Compound; Space group; Case; Theory; Remark; Result; measured
orthorhombic Mg2GaGe2P5; C2221, orthorhombic; -; r2SCAN; -; "density 3.21 g/cm^3; cohesive energy Ec 3.51 eV/atom"; -
tetragonal CsBaSb; P4/nmm, tetragonal; -; HSE06+D3; -; computed E_gap 1.78 eV; -
KY3S5; Cmcm; -; r2SCAN+rVV10; -; incompressibility 57 GPa; -
rhombohedral CsHfReN4; R-3m, rhombohedral; (0001) face; r2SCAN; -; valence band maximum below the vacuum level 3.47 eV; -
palmierite-type Ba3Nb2O8; -; -; PBEsol; -; incompressibility 74 GPa; -
orthorhombic CuInTeS; I212121, orthorhombic; -; r2SCAN+rVV10; -; formation energy of the most stable exchange antisite pair 0.74 eV; -
orthorhombic SrPdO3; Cmcm, orthorhombic; -; r2SCAN+rVV10; -; volume per atom 12.1 Å^3/atom; -
tetragonal Ga2GeS; I-42d, tetragonal; -; r2SCAN+rVV10; -; incompressibility 67 GPa; -
rhombohedral GaHfSe3; R-3, rhombohedral; -; HSE06; -; "computed minimum direct energy gap 1.48 eV; computed band gap with SOC 1.18 eV"; -
orthorhombic Tc2CoRu; Pmmn, orthorhombic; -; r2SCAN; the magnetic order is undecided; "maximum local moment m_max 0.51 μB; saturation magnetic polarisation Js 0.00 T; absolute spin polarisation at the Fermi level 0.00 %; energy of the lowest non-ferromagnetic order relative to the ferromagnetic state -0.7 meV per magnetic atom"; -
monoclinic CdPtO2(OH)2; C2/m, monoclinic; temperature: 300; Boltzmann equation in PET-MAD, on a structure that the potential relaxed and DFT didn't; -; "MLIP-BTE fraction of phonon thermal conductivity arising from intermode tunneling at room temperature 0.72 %; 4-phonon scattering normalised by total scattering for heat-transporting modes at room temperature (phonon Boltzmann equation, MLFF) 10.6 %; cutoff MFP giving half of the total lattice thermal conductivity at room temperature by the BTE with a machine-learned force field 77.7 nm; 300 K lattice thermal conductivity (LTC) along a from the Peierls–Boltzmann equation using a machine-learned potential 8.15 W/m-K; lattice thermal conductivity along the b axis at room temperature from the Boltzmann transport equation with a machine-learning potential 27.81 W/m-K; phonon thermal conductivity along the c axis at room temperature from the BTE with an ML potential 19.74 W/m-K"; -
monoclinic bismuth cobaltite; P21/m, monoclinic; -; r2SCAN+U; -; computed E_gap 2.18 eV; BiCoO3 (tetragonal perovskite, P4mm): band gap 1.7 eV (powder, soft X-ray emission and absorption)
trigonal MgCd2O3; P-3m1, trigonal; -; the study of doping limits (r2SCAN, against HSE06's band edges); -; "p-type doping limit above the VBM 0.76 eV; depth of the n-type pinning level below the bottom of the conduction band -1.13 eV"; -
tetragonal TaPd2; I4/mmm, tetragonal; neutral V_Ta, Ta-rich limit; r2SCAN; -; formation enthalpy 2.93 eV; -
monoclinic FeAl8Mo7O24; Cm, monoclinic; -; r2SCAN+U; -; incompressibility 138 GPa; -
hexagonal NaPd5; P6/mmm, hexagonal; (10-10) face; r2SCAN; -; surface energy per unit area 1.17 J m⁻²; -
rhombohedral Zr2W3Re; R-3m, rhombohedral; (11-20) face; LDA; -; surface energy per unit area 3.34 J m⁻²; -
tetragonal CaTbTl2; P4/mmm, tetragonal; (1 0 0) face; RPBE; on the TbTl side of (100), next to Tb and Tl; Ea(N2(g) dissociative adsorption, RPBE) 0.31 eV; -
Sc13Ru7IrPt6Si; P1; (-321) surface; r2SCAN; -; surface energy per unit area 1.90 J m⁻²; -
Hf2As4O13; P21; gap: G0W0; G₀W₀@r2SCAN; -; minimum vertical gap from one-shot GW before the excitonic correction 5.71 eV; -
tetragonal MnGaAl2; I4/mmm, tetragonal; -; r2SCAN; -; "maximum local moment m_max 3.19 μB; saturation magnetic polarisation Js 0.00 T; absolute spin polarisation at the Fermi level 0.00 %; energy of the lowest non-ferromagnetic order relative to the ferromagnetic state -95 meV per magnetic atom"; -
monoclinic Pd2AlGe; P21/m, monoclinic; -; r2SCAN; -; "shear modulus 50.8 GPa; Young's modulus 136 GPa"; -
trigonal Ti3O; P312, trigonal; (11-26) face; r2SCAN; -; surface energy per unit area 2.20 J m⁻²; -
Ti2GaAl4Si; Cmmm; (011) surface; PBEsol; -; electron work function 4.24 eV; -